Computed values

tetragonal BeSiP2 [I-42d] / HSE06 / atomic volume: 16.6 Å3/atom
Ba4N2Se [P2/m] / r2SCAN / atomic volume: 32.0 Å3/atom
rhombohedral LiPbIrF6 [R3] / r2SCAN / atomic volume: 13.7 Å3/atom
rhombohedral V4O7F6 [R3] / r²SCAN+U / atomic volume: 19.2 Å3/atom
orthorhombic TiOI [Pmmn] / r²SCAN+U+rVV10 / atomic volume: 21.6 Å3/atom
Ruddlesden-Popper K3Zn2F7 / r²SCAN+rVV10 / atomic volume: 14.2 Å3/atom; vs lab value: volume = 14.54 Å³/atom (diffraction)
monoclinic Ag2TeI6 [C2] / r2SCAN / atomic volume: 39.7 Å3/atom
orthorhombic CsCu2VS4 [Ama2] / r²SCAN+rVV10 / atomic volume: 23.3 Å3/atom
rhombohedral SrCaNCl [R-3m] / r²SCAN+rVV10 / atomic volume: 20.6 Å3/atom
rhombohedral Mn3WO6 [R3] / r²SCAN+U+rVV10 / atomic volume: 11.4 Å3/atom; vs lab value: Mn3WO6 (R-3): volume = 11.96 Å³/atom (diffraction)
CuCr2O4 [I41md] / r2SCAN / atomic volume: 10.0 Å3/atom; vs lab value: CuCr2O4 (I41/amd): volume = 10.10 Å³/atom (293 K, diffraction)
alpha-MgPd3 [I4/mmm] / r2SCAN / atomic volume: 15.2 Å3/atom
rhombohedral GeVO3 [R-3] / r²SCAN+U / atomic volume: 10.1 Å3/atom
HgHfF6 [P42/m] / HSE06 / atomic volume: 13.1 Å3/atom
monoclinic TlFe(SO4)2 [C2/m] / r²SCAN+U / atomic volume: 15.4 Å3/atom
orthorhombic HfNb3B4 [Pmm2] / r2SCAN / atomic volume: 11.8 Å3/atom